YFeB4 (space group Cmmm, no. 65), treated as non-magnetic | r2SCAN | formation energy: -0.57 eV/atom
Na2Pb2O5 (space group C2/m, no. 12) | r2SCAN | density: 6.91 g/cc | E_coh: 3.72 eV/atom
LiLa2Pt3 (space group R-3m) | PBE | formation energy: -0.92 eV/atom
CaMg2F6 (space group P-31m, no. 162) | HSE06 | net spin moment: 0.00 μ_B/atom
Mn6FeZnSi2 (space group I4/m, no. 87) | r2SCAN | density: 6.84 g/cc | E_coh: 3.66 eV/atom | density of states at the Fermi level: 0.40 per eV per atom
CsRbNa4O3 (space group I4mm, no. 107) | r2SCAN | net spin moment: 0.00 μ_B/atom
YPt4Al (space group Cmmm) | r2SCAN | density: 14.15 g/cc | decomposition energy (negative if stable): 42 meV atom⁻¹ | E_coh: 6.14 eV/atom | density of states at the Fermi level: 0.30 per eV per atom
TmCo3B2 (space group P6/mmm, no. 191) | PBE | shear elastic modulus: 129.3 GPa | Young's modulus E: 323 GPa
rubidium chlorate (space group R3m, no. 160) | r²SCAN0 | theoretical bandgap: 8.15 eV
BiOF (space group P4mm) | PBE | mean atomic volume: 16.3 A^3/atom [experiment: BiOF (P4/nmm): volume 14.57 Å³/atom (diffraction)]
Li2MnCl5 (space group I4/m, no. 87) | r²SCAN+U+rVV10 | net spin moment: 0.00 μ_B/atom
calcium hexafluorosilicate (space group R-3, no. 148) | r²SCAN0 | mean atomic volume: 13.4 A^3/atom
Ni8GaSi (space group P4/m) | r²SCAN+rVV10 | mean atomic volume: 10.6 A^3/atom
Ni4MnO8 (space group C2/m) | r2SCAN | net spin moment: 0.54 μ_B/atom
zirconium monobromide (space group P3m1, no. 156) | PBE | net spin moment: 0.00 μ_B/atom
CsNaHfF6 (space group P4/nmm, no. 129) | r2SCAN | formation energy: -3.66 eV/atom